Computed values

HSE06 gives orthorhombic SrPtO$_3$ (Imma, no. 74) ((100) in-plane biaxial strain of -2%) a unit-cell parameter a of 5.587 Å, a length of lattice vector b of 7.705 Å, a c-axis length of 5.586 Å, a volumetric mass density of 9.134 g/cm³, an average nearest-neighbor distance of 2.071 Å and a smallest first-neighbour distance of platinum of 1.990 Å. r2SCAN gives cubic perovskite BaMoO$_3$ a unit-cell parameter a of 4.038 Å, a volumetric mass density of 7.092 g/cm³, an average nearest-neighbor distance of 2.186 Å and a mean bond length at the Ba site for 12-fold coordination of 2.856 Å. Measurements on it find a = 4.041 Å (cubic perovskite, 300 K, powder XRD) and a density of 7.079 g/cm³ (perovskite type, X-ray cell volume). r2SCAN gives rhombohedral CuInGe$_2$O$_6$ (R3, no. 146) a unit-cell parameter a of 5.149 Å, a c-axis length of 13.17 Å, a volumetric mass density of 6.912 g/cm³ and an average nearest-neighbor distance of 1.922 Å. HSE06 predicts that rhombohedral Ba$_2$La$_4$SO$_7$ (R3m, no. 160) ((0001) in-plane biaxial strain of +4.5%) has a unit-cell parameter a of 7.888 Å, a c-axis length of 17.76 Å, a volumetric mass density of 5.073 g/cm³, an average nearest-neighbor distance of 2.492 Å, a smallest first-neighbour distance of lanthanum of 2.432 Å and a longest La–X distance (X = first-shell neighbor) of 2.602 Å. r2SCAN gives tetragonal V$_3$Al (P4/mmm, no. 123) a unit-cell parameter a of 3.067 Å, a c-axis length of 5.847 Å, a volumetric mass density of 5.428 g/cm³, an average nearest-neighbor distance of 2.579 Å and a mean bond length at the V site for 8-fold coordination of 2.587 Å. r2SCAN predicts that Ta2AlC MAX phase (P63/mmc) (-2% biaxial strain in the (11-20) plane) has a unit-cell parameter a of 3.041 Å, a c-axis length of 13.65 Å, a volumetric mass density of 11.96 g/cm³, an average nearest-neighbor distance of 2.313 Å, a smallest first-neighbour distance of carbon of 2.151 Å and a longest C–X distance (X = first-shell neighbor) of 2.175 Å. Measurements on unstrained Ta2AlC (MAX phase, P63/mmc) find a = 3.07, c = 13.8 Å. Measurements on unstrained Ta2AlC (P63/mmc) find a density of 11.82 g/cm³. r2SCAN gives trigonal Al$_2$BPAs$_2$ (P3m1, no. 156) a unit-cell parameter a of 3.758 Å, a c-axis length of 9.383 Å, a volumetric mass density of 3.553 g/cm³, an average nearest-neighbor distance of 2.252 Å, a smallest first-neighbour distance of aluminum of 2.363 Å and a longest Al–X distance (X = first-shell neighbor) of 2.427 Å. r²SCAN+D3(BJ) gives monoclinic GaAl$_2$Te$_3$ (C2/m, no. 12) a unit-cell parameter a of 17.88 Å, a length of lattice vector b of 4.085 Å, a c-axis length of 10.67 Å, a volumetric mass density of 4.486 g/cm³, an average nearest-neighbor distance of 2.574 Å and a β (conventional cell) of 105.6 deg. r2SCAN gives cubic FePd$_7$ (Fm-3m, no. 225) a unit-cell parameter a of 7.775 Å, a volumetric mass density of 11.31 g/cm³ and an average nearest-neighbor distance of 2.749 Å. r2SCAN predicts that monoclinic Tl$_2$HSeBr (P2$_1$/m, no. 11) ((001) in-plane biaxial strain of -1.2%) has a unit-cell parameter a of 6.516 Å, a length of lattice vector b of 4.776 Å, a c-axis length of 9.495 Å, a volumetric mass density of 6.734 g/cm³, an average nearest-neighbor distance of 2.450 Å and a smallest first-neighbour distance of bromine of 3.086 Å. HSE06+D3 gives Au2Al2Se3S (Pm) a unit-cell parameter a of 4.997 Å, a length of lattice vector b of 6.164 Å, a c-axis length of 6.582 Å, a volumetric mass density of 5.872 g/cm³, an average nearest-neighbor distance of 2.355 Å and a β (conventional cell) of 91.49 deg. r2SCAN gives β1-Cu3Al (Fm-3m) a unit-cell parameter a of 5.784 Å, a volumetric mass density of 7.470 g/cm³ and an average nearest-neighbor distance of 2.505 Å. In the lab, Cu3Al (Fm-3m) shows a = 5.84 Å (β1, BiF3 type, listed for 300-600 C).